[PET-OMAD-S+D3(BJ) (machine-learned potential)] Bi₄Te₂Se (R3̄m, rhombohedral), uniaxial strain ε = +1.6% along [11̄00] (remark: without LO-TO splitting): maximum zone-center phonon frequency (no LO-TO splitting) = 137 cm^-1
[PBE] Cd2AsCl (P3m1) (remark: without LO-TO splitting): maximum zone-center phonon frequency (no LO-TO splitting) = 197 cm^-1
[PET-OMat-S (machine-learned potential)] Ni₇IrSi₄ (P3̄m1, trigonal) (remark: without LO-TO splitting): maximum zone-center phonon frequency (no LO-TO splitting) = 395 cm^-1
[PBEsol+D3] SnSiC2 (R3m) (remark: without LO-TO splitting): maximum zone-center phonon frequency (no LO-TO splitting) = 822 cm^-1
[MACE-MPA-0 (machine-learned potential)] InCuSSe (Pmm2, orthorhombic), uniaxial strain ε = -0.75% along [100] (remark: without LO-TO splitting): maximum zone-center phonon frequency (no LO-TO splitting) = 264 cm^-1
[PET-OMat-S (machine-learned potential)] L21 AlRu₂Ta, at p = 5 GPa (remark: without LO-TO splitting): maximum zone-center phonon frequency (no LO-TO splitting) = 307 cm^-1
[PET-MAD-S 1.6 (machine-learned potential)] WHfCN (Pmn2₁, orthorhombic) (remark: without LO-TO splitting): maximum zone-center phonon frequency (no LO-TO splitting) = 681 cm^-1
[LDA] HgCdTe₂ (P3m1, trigonal), -1% (0001) biaxial strain (remark: without LO-TO splitting): maximum zone-center phonon frequency (no LO-TO splitting) = 155 cm^-1
[PBE+D3(BJ)] HfSSe (P3m1, trigonal), under biaxial strain of +3% in the (0001) plane, other dimensions fixed (remark: without LO-TO splitting): maximum zone-center phonon frequency (no LO-TO splitting) = 285 cm^-1
[PET-OMAD-S (machine-learned potential)] Pd₂CaSi₂ (I4/mmm, tetragonal) (remark: without LO-TO splitting): maximum zone-center phonon frequency (no LO-TO splitting) = 384 cm^-1
[PBE+D3(BJ)] Al₂SeS (P6̄m2, hexagonal), at p = 4 GPa (remark: without LO-TO splitting): maximum zone-center phonon frequency (no LO-TO splitting) = 508 cm^-1
[MACE-MPA-0 (machine-learned potential)] Al₂O₂Te (I4/mmm, tetragonal) (remark: without LO-TO splitting): maximum zone-center phonon frequency (no LO-TO splitting) = 613 cm^-1
[GFN1-xTB (tight binding)] cubic BN, under biaxial strain of +2% in the (001) plane, other dimensions fixed (remark: without LO-TO splitting): maximum zone-center phonon frequency (no LO-TO splitting) = 969 cm^-1; vs observed: unstrained BN (zinc blende (cubic), F-43m): highest zone-centre phonon 1056 cm⁻¹ (Raman scattering)
[LDA] Na3As (P63/mmc) (remark: without LO-TO splitting): maximum zone-center phonon frequency (no LO-TO splitting) = 224 cm^-1
[PBE] rhombohedral TiBaO₃ (R3m, rhombohedral) (remark: without LO-TO splitting): maximum zone-center phonon frequency (no LO-TO splitting) = 541 cm^-1; vs observed: highest zone-centre phonon 522 cm⁻¹ (single crystal, Raman scattering)
[SevenNet-0+D3(BJ) (machine-learned potential)] Mg₅S₄Se (Imm2, orthorhombic) (remark: without LO-TO splitting): maximum zone-center phonon frequency (no LO-TO splitting) = 352 cm^-1
[PBE] Ga₂CaAs₂ (R3̄m, rhombohedral), uniaxial strain ε = +1% along [112̄0] (remark: without LO-TO splitting): maximum zone-center phonon frequency (no LO-TO splitting) = 263 cm^-1
[MACE-MPA-0 (machine-learned potential)] AuBSi (P63/mmc) (remark: doubtful: it relaxed to a cell whose proportions differ from the given one's by over 8%; without LO-TO splitting): maximum zone-center phonon frequency (no LO-TO splitting) = 597 cm^-1
[SevenNet-l3i5 (machine-learned potential)] Al₂LuLaO₆ (I4̄2m, tetragonal) (remark: without LO-TO splitting): maximum zone-center phonon frequency (no LO-TO splitting) = 726 cm^-1
[optB86b-vdW] C (Fd3̄m, cubic) (remark: without LO-TO splitting): maximum zone-center phonon frequency (no LO-TO splitting) = 1292 cm^-1; vs observed: highest zone-centre phonon 1332.3 cm⁻¹ (diamond, triply degenerate, only first-order mode, Raman)
[PBE] WTa (Cmmm, orthorhombic) (remark: without LO-TO splitting): maximum zone-center phonon frequency (no LO-TO splitting) = 192 cm^-1
[PBE+D3(BJ)] LiSbO₂ (P4mm, tetragonal) (remark: without LO-TO splitting): maximum zone-center phonon frequency (no LO-TO splitting) = 530 cm^-1
[SevenNet-l3i5 (machine-learned potential)] MoWCr₂N₄ (P3m1, trigonal) (remark: without LO-TO splitting): maximum zone-center phonon frequency (no LO-TO splitting) = 728 cm^-1
[PBE] SiGe (P2₁/m, monoclinic), -1.2% (001) biaxial strain (remark: without LO-TO splitting): maximum zone-center phonon frequency (no LO-TO splitting) = 482 cm^-1; vs observed: Si0.5Ge0.5 (diamond-type random alloy, Fd-3m): highest zone-centre phonon 490 cm⁻¹ (film, 300 K, Raman scattering)